At the BLYP level, O4 Pt1 Sn1 (P2/m, #10) shows a calculated widest gap in the density of states around E_F of 0.448 eV and a calculated occupied-unoccupied gap of 0.448 eV.
According to r2SCAN meta-GGA, neutral antisite Te on the Se sublattice (TeSe) in Se1 Te1 Y2 (R3m, #160) (28-atom supercell) (remark: doubtful: the average over energy may be far from the value at the Fermi level itself, and can even change the other way) has a density of states within about 0.4 eV of the Fermi energy of 0.343 states/eV per atom.
According to HSE06 hybrid DFT, a neutral Cu interstitial (Cuᵢ) in Ba1 F6 Ga1 Na1 (P312, #149) (27-atom supercell) has a displacement d_max of the most displaced host atom of 1.341 Å.
According to HSE06 hybrid DFT, B1 PbSe has an absorption edge at α = 10 μm⁻¹ of 1.900 eV, a reflectance (589 nm) of 45.16 %, an index of refraction at 589 nm of 4.812, an extinction coefficient at 589 nm of 1.149, an index of refraction at 193 nm of 0.851 and an extinction coefficient at 193 nm of 1.701. In experiments on it, the refractive index is 4.65 (at 1240 nm).
At the MACE-MPA-0 (machine-learned potential) level, Br2 Yb1 (Pbca, #61) shows a mean atomic volume of 29.3 Å^3/atom. In experiments on Br2 Yb1 (Pnnm), the volume is 33.46 Å³/atom (diffraction).
According to r2SCAN+rVV10, neutral antisite Pd on the In sublattice (PdIn) in In1 Mn1 Pd6 (P4/mmm, #123) (32-atom cell, chemical potentials of the pure elements) has a formation energy E_f of 1.82 eV.
At the DFT (PBEsol) level, Ir5 Ru1 (P4/mmm, #123) shows a mean atomic volume of 13.9 Å^3/atom.
According to r2SCAN+D3(BJ)-ATM, Hf4AuGeC2 (Amm2) has a mean atomic volume of 16.0 Å^3/atom.
According to HSEsol, a slab cut parallel to the (110) plane of Ru1 Ta5 W4 (slab thickness of about 9 Å) has a work function φ of 4.92 eV.
At the DFT-LDA level, the (010) surface of Ba2AgCu (P21/m) (6.9 Å film) (remark: doubtful: it includes the strain energy of another functional's geometry) shows a γ_surf of 0.80 J m-2.
At the r2SCAN meta-GGA level, Se8 Sn2 Ta1 V1 (P2/m, #10) shows a density of states within about 0.4 eV of the Fermi energy of 0.406 states/eV per atom, a spin polarisation in the vicinity of the Fermi level of 39.25 % and a maximum atom-resolved spin moment of 1.474 Bohr magnetons.
At the PBEsol+D3 level, Pb incorporated on the Ga sublattice (PbGa) (site 3 of 8) in Ga8 S1 Se3 Te4 (P1, #1) (1 out of 16) (remark: doubtful: the moment doesn't fit the electron count, so bands are partly filled on this k-mesh) shows a calculated occupied-unoccupied gap of 0.000 eV.
At the r2SCAN meta-GGA level, a neutral Mg-site vacancy (VMg) in Ir1 Mg2 Si2 (P4/mbm, #127) (40-atom supercell) shows an average displacement of first-nearest-neighbor atoms away from the defect site of -0.036 Å and a displacement d_max of the most displaced host atom of 0.198 Å.
According to PET-OMat-S (machine-learned potential), Br2 Cl3 Tl5 (C2/m, #12) has a minimum optical phonon frequency ω_min at the Γ point (imaginary modes negative) of 13.16 cm⁻¹.
At the DFT (PBEsol) level, W3PN2 (R32) (remark: doubtful: the cell and its end members may not have kept one structure) shows an excess enthalpy over a mechanical mixture of P6̄m2 WN and P6̄m2 WP of 263.4 meV/atom.
At the MACE-MPA-0 (machine-learned potential) level, Bi1 Na2 O6 Ta1 (R3, #146) shows a C44 of 38.62 GPa and a ν_H of 0.296.
At the DFT-LDA level, I1 Na1 O3(100) (Pnma, #62) (6.4 Å thick film) shows an E_vac − E_CBM of 3.33 eV.
At the DFT (PBEsol) level, O4 Sc1 W1(010) (Cmmm, #65) (13.9 Å thick film) shows a density of states within about 0.2 eV of the Fermi energy of 0.440 states/eV per atom.
At the rev-vdW-DF2 level, Ga incorporated on the Al sublattice (GaAl) in Al1 Ge2 In1 Sr1 (P3m1, #156) (1 out of 9) (remark: doubtful: it includes the strain energy of another functional's geometry) shows a substitutional energy of 0.18 eV.
At the DFT-LDA level, a neutral Sn vacancy in AgSn4 (C2/m) (30-atom cell, Sn-rich) shows a formation energy E_f of 0.59 eV.
According to rVV10, Ge incorporated on the Te sublattice (GeTe) (next to 1 Ti and 2 Zr) in Te4 Ti1 Zr1 (P2/m, #10) (1 out of 16) has a density of states within about 0.4 eV of the Fermi energy of 0.494 states/eV per atom.
According to DFT (PBEsol), Er1 Pt1(100) (Pnma, #62) (3.5 Å thick film) has a magnetic moment of 1.25 Bohr magnetons per atom.
At the r2SCAN meta-GGA level, the (010) surface of Ti3Mo2Pt (Cmmm) (19.9 Å film) shows a density of states within about 0.2 eV of the Fermi energy of 0.943 states/eV per atom.
According to DFT (PBEsol), As1 O8 P1 Tl6 (P3, #143) has a conduction-band effective mass of 0.42 m_0.